Computed values

Br substituting for F in a sheet of CuF3 (1 in 24) was studied in DFT (r2SCAN) (remark: doubtful: two programs disagree under PBEsol), where its substitution energy equals 1.65 eV.
monoclinic Cd5S3Se2 (010) (Cm) (4.2 Å film) was studied in DFT (r2SCAN), where its surface energy equals 0.35 J/m2.
Within DFT-PBEsol, Ag2In2Te3Se (Pc) is found to have a formation energy of -0.25 eV/atom.
A nanosheet of triclinic Re2SSeTe2 (P-1) (1 layer) was studied in HSE06+BSE, where its binding energy of the lowest direct exciton equals 0.566 eV and its energy of the lowest bright exciton equals 1.290 eV.
Within hybrid DFT (HSE06), trigonal BiCl6CoTl (11-20) (P312) (10.0 Å film) is found to have a magnetic moment of 0.33 μB/atom.
Neutral interstitial B in tetragonal AsPt5Zn (P4/mmm) (28-atom cell, from the pure elements) was studied in optB88-vdW (remark: doubtful: it includes the strain energy of another functional's geometry), where its formation energy equals 0.91 eV.
trigonal Fr2I6Th (10-10) (P-3m1) (14.5 Å film) was studied in DFT-PBEsol, where its electron affinity equals 2.41 eV.
EuCdPb (P63mc) was studied in PET-OMat-S (machine-learned potential), where its formation energy equals -0.46 eV/atom.
A neutral Si vacancy defect (4-fold site) in tetragonal GaLa2Ni4Si3 (P-4m2) (30-atom cell, from the pure elements) was studied in DFT (r2SCAN), where its formation energy equals 2.63 eV.
Within hybrid DFT (HSE06), hexagonal GaO3Y (P6_3cm) is found to have a lattice constant a of 6.052 Å, a lattice constant c of 11.60 Å, a density of 5.597 g/cm³, a mean distance to the nearest neighbour of 1.987 Å and a mean distance from Y to its 7 nearest neighbours of 2.304 Å. Experimentally, it has a = 6.065, c = 11.615 Å.
Within optB88-vdW, monoclinic GeN2Sr6 (010) (C2/m) (10.5 Å film) is found to have a density of states within about 0.2 eV of the Fermi level of 0.518 states/eV per atom.
A neutral Mo vacancy defect in orthorhombic Ge6Mo2Ti (C222) (36-atom cell) was studied in DFT (r2SCAN), where its density of states within about 0.4 eV of the Fermi level equals 0.386 states/eV per atom.
The (100) surface of Nb2VSi2 (P4/mbm) (13.0 Å film) was studied in rev-vdW-DF2, where its density of states within about 0.2 eV of the Fermi level equals 0.737 states/eV per atom.
hexagonal NiSiTa (P-62m) was studied in HISS, where its calculated band gap equals 0.00 eV.
tetragonal InPd2Zr (110) (P4/mmm) (9.6 Å film) was studied in LDA (VWN) (remark: doubtful: it includes the strain energy of another functional's geometry), where its surface energy equals 1.27 J/m2.
Hg substituting for Al (site 2 of 3) in La2PtCu3Al4 (C222) (1 in 12) was studied in hybrid DFT (HSE06), where its substitution energy equals 0.52 eV.
A neutral Hf-on-P antisite in HfPd2P2 (P-3m1) (30-atom cell) was studied in DFT (LDA), where its density of states within about 0.4 eV of the Fermi level equals 0.478 states/eV per atom.
tetragonal N5ScZr4 (110) (I4/m) (15.2 Å film) was studied in r2SCAN+SOC (remark: doubtful: it includes the strain energy of another functional's geometry), where its surface energy equals 2.35 J/m2.
Within DFT (r2SCAN), RbAuS2 (Cmcm) is found to have a volume of 34.6 Å³/atom.
monoclinic As2FeNiZr4 (Pm) was studied in DFT-PBEsol, where its volume equals 17.2 Å³/atom.
Within mTASK, BaSrCa2Zn2N4 (Amm2) (remark: doubtful) is found to have an electron effective mass of 0.69 m_e.
A substitutional Bi impurity at the Zn site in melilite-type Ca2O7Si2Zn (1 in 4) was studied in DFT (r2SCAN), where its net spin moment of the cell equals 1 μB.
Within TASK, tetragonal Cs2H4Pt (P4_2/mnm) is found to have a calculated widest gap near the Fermi level of 4.901 eV and a calculated gap between filled and empty levels of 4.901 eV.
trigonal AuCuPd6Sn4 (10-10) (P-3m1) (3.9 Å film) was studied in HSEsol, where its density of states within about 0.2 eV of the Fermi level equals 0.392 states/eV per atom.
Within DFT (r2SCAN), a substitutional Li impurity at the Ge site (site 1 of 3) in monoclinic Ge3S2Se3Sn2 (Cm) (1 in 9) (remark: doubtful: it relaxed to a cell whose proportions differ from the given one's by over 8%) is found to have a substitution energy of -2.17 eV.
monoclinic O6Ta2Zn (C2/m) was studied in DFT (r2SCAN) (remark: doubtful), where its hole mass (harmonic mean over directions) equals 1.869 m_e.
A substitutional Cl impurity at the S site (site 1 of 2) in trigonal PtS2SnTe2 (P3m1) (1 in 8) was studied in r2SCAN+D3(BJ), where its density of states within about 0.4 eV of the Fermi level equals 0.352 states/eV per atom.
Within SevenNet-0 (machine-learned potential), rhombohedral Cu2Ga4NiSr (10-10) (R-3m) (5.9 Å film) is found to have a surface energy of 0.85 J/m2.
Within r2SCAN+D3(BJ)-ATM+SOC, Tl substituting for Al (4-fold site) in Sr2Ag4ZnAl3 (P-4m2) (1 in 12) is found to have a density of states within about 0.4 eV of the Fermi level of 0.505 states/eV per atom.
tetragonal Co4Ge4Sn2Y (001) (I-42m) (4.2 Å film) was studied in DFT-PBEsol, where its surface energy equals 1.61 J/m2.
stannite-type Cu2GeHgS4 (100) (13.6 Å film) was studied in HSE12 (remark: doubtful: it includes the strain energy of another functional's geometry), where its surface energy equals 1.00 J/m2.
Within DFT (r2SCAN), rhombohedral Al2BaPt (11-20) (R3m) (6.5 Å film) is found to have a work function of 3.00 eV.